Compound, Space group, System, Method, Remark, Net magnetic moment [μB/atom], experiment
SrCeHg2, P4/mmm, -, DFT-LDA, -, 0.2, -
AsBaMn2Sb, "I4mm, tetragonal", -, DFT (PBEsol), not the ground state, 0.8, -
CoIrPt4, "C2/m, monoclinic", -, SOGGA11, -, 0.5, -
Sr2Cr3As2O2, I-4m2, "-3% biaxial strain in the (001) plane, other dimensions held", HSEsol, -, 0.3, -
RhV, "Pm-3m, cubic", with the lattice vectors of VCo, AM05, -, 0.6, -
SSeTe2V2, "P3m1, trigonal", -, HISS, -, 0.5, -
C4CrNb3, "Pm-3m, cubic", (001) in-plane biaxial strain of -2%, DFT (PBEsol), -, 0.2, -
C5CrSi3Ti, "P3m1, trigonal", (0001) in-plane biaxial strain of -1%, DFT (PBEsol), -, 0.2, -
BaNiSb2V, "I-4m2, tetragonal", -, vdW-DF, -, 0.3, -
BrNU, "P4/nmm, tetragonal", -, DFT (PBEsol), -, 0.7, -
ClCuF5LiSr, "P1, triclinic", -, DFT (PBEsol), -, 0.2, -
L12 VNi3, Pm-3m, -, DFT (PBEsol), -, 0.3, -
Al3CaFe2, "P4/mmm, tetragonal", -, MS2, -, 0.7, -
hexagonal FeGe, "P6/mmm, hexagonal", (10-10) in-plane biaxial strain of -3%, HISS, -, 1.3, "unstrained FeGe (B20, P213): saturation moment per atom 0.5 μB (bulk, field-saturated helimagnet)"
TaNbCo4Al6, I4/mmm, on the lattice of TaNbRh4Al6, optPBE-vdW, -, 0.1, -
Cu4Ti3, "I4/mmm, tetragonal", -, WC, -, 0.0, -
Mn2V, "C2/m, monoclinic", with the lattice vectors of VMo2, MS-B86bl, doubtful, 1.4, -
YFe2GeSi, I4mm, -, PBEsol+SOC, -, 0.1, -
O6RuSrTe, "P312, trigonal", "ε = -2.4% along [0001], all other strain components zero", DFT (r2SCAN), -, 0.2, -
Cu2FePt, "P4/mmm, tetragonal", -, DFT-LDA, -, 0.9, -
AcCuO6Te, "P312, trigonal", strained +2.4% in shear between [11-20] and [0001], DFT (PBEsol), -, 0.2, -
MnRuScSi2, "I-4m2, tetragonal", -, SCAN+rVV10, -, 0.6, -
AuFeO6Sr2, "R-3, rhombohedral", -, DFT (PBEsol), not the ground state, 0.4, -
AgInMn2Te4, "I-42m, tetragonal", "+1.5% biaxial strain parallel to (001), zero out-of-plane strain", MS0, -, 0.0, -
Ni4O8Sr, "R-3m, rhombohedral", -, hybrid DFT (HSE06), -, 0.2, -
CoO6PbRu, "P312, trigonal", external pressure of 8 GPa, HSEsol, -, 0.3, -
Ag3Ti, "I4/mmm, tetragonal", -, DFT (r2SCAN), -, 0.3, -
Ag2CeGa, "Fm-3m, cubic", -, DFT (PBEsol), -, 0.1, -
AlIrTiW, "F-43m, cubic", -, hybrid DFT (HSE06), -, 0.5, -
inverse Heusler Fe2GaNi, -, -, DFT (r2SCAN), -, 1.3, "saturation moment per atom 1.222 μB (inverse Heusler, Hg2CuTi type, SQUID magnetometry)"
InO2V, "R-3m, rhombohedral", -, PBEsol+SOC, -, 0.4, -
Ni4W, "R-3m, rhombohedral", -, HISS, doubtful: the cell isn't fully relaxed, 0.7, -